Simulation summary

[DFT-HSE06] M-type yttrium tantalate: computed energy gap = 5.7 eV; vs lab value: optical gap = 5.0 eV (single crystal, absorption edge from Tauc plots of polarized transmittance)
[DFT-HSE06] Ca3Al2Sn2SiO12 (I41/acd): computed energy gap = 5.5 eV
[r²SCAN+rVV10] ThCuPO (P4/nmm): computed energy gap = 0.0 eV
[DFT-r2SCAN] A15 Ti3Pt: computed energy gap = 0.0 eV; vs lab value: band gap = 0 eV (A15, a metal, no gap)
[r²SCAN+U] V2O3F3 (P1): computed energy gap = 1.5 eV
[r²SCANh] tetragonal CsN3 (I4/mcm): computed energy gap = 5.4 eV
[DFT-HSE06] InAsTe3 (R3m) (remark: without spin-orbit coupling): computed energy gap = 0.2 eV
[DFT-r2SCAN] Ba2CdGe3 (C2/m): computed energy gap = 0.0 eV
[HSE06+D3] CdAl4As4Se (R3m): computed energy gap = 2.2 eV
[DFT-r2SCAN] TiMnGa2 (P4/mmm): computed energy gap = 0.0 eV
[HSE06+D3] BaAg2Te2 (Pnma): computed energy gap = 1.5 eV
[DFT-r2SCAN] ThRe2SiC (Pnma), spin-unpolarized: computed energy gap = 0.0 eV
[r²SCAN+rVV10] CsHgScTe3 (Cmcm): computed energy gap = 1.0 eV
[DFT-HSE06] In3CrO6 (R-3): computed energy gap = 3.0 eV
[r²SCAN+U] LaCrAsO6 (Cc): computed energy gap = 1.1 eV
[DD-r²SCANH with spin-orbit coupling] AgPO4 (C2/c): computed energy gap = 2.8 eV
[DFT-HSE06] hexagonal ErInO3 (remark: 4f levels left out): computed energy gap = 3.5 eV
[DFT-r2SCAN] Na2SiS3 (Cmc2_1): computed energy gap = 3.5 eV
[DFT-HSE06] As2Te2S (P2_1/c): computed energy gap = 1.5 eV
[r²SCAN+rVV10] TlZrF5 (P2_1/c): computed energy gap = 5.1 eV
[HSE06+D3] Pb3P4O13 (P-1): computed energy gap = 5.5 eV
[DFT-r2SCAN] Ca2(O2)Cl2 (C2/m): computed energy gap = 4.5 eV
[DFT-HSE06] Pt4SeS3 (P-4m2): computed energy gap = 1.6 eV
[G0W0 with spin-orbit coupling] KIrSe2 (R-3m): computed energy gap = 1.7 eV
[DFT-HSE06] CaMg3(CO3)4 (R-3): computed energy gap = 7.1 eV
[r²SCAN+rVV10] AgBi3 (Imm2): computed energy gap = 0.0 eV
[DFT-r2SCAN] skutterudite Sn3Ir2Se3 (R-3): computed energy gap = 0.7 eV
[DFT-HSE06] V8O (P-1): computed energy gap = 0.0 eV
[r²SCAN+rVV10] Sc4TiN5 (I4/mmm): computed energy gap = 0.0 eV
[DFT-r2SCAN] TaMoNi6 (Pmm2): computed energy gap = 0.0 eV
[DFT-HSE06] barium perchlorate (Fddd): computed energy gap = 8.1 eV
[DFT-HSE06] ordered Mg0.5Zn0.5Se0.5S0.5 (P3m1): computed energy gap = 3.0 eV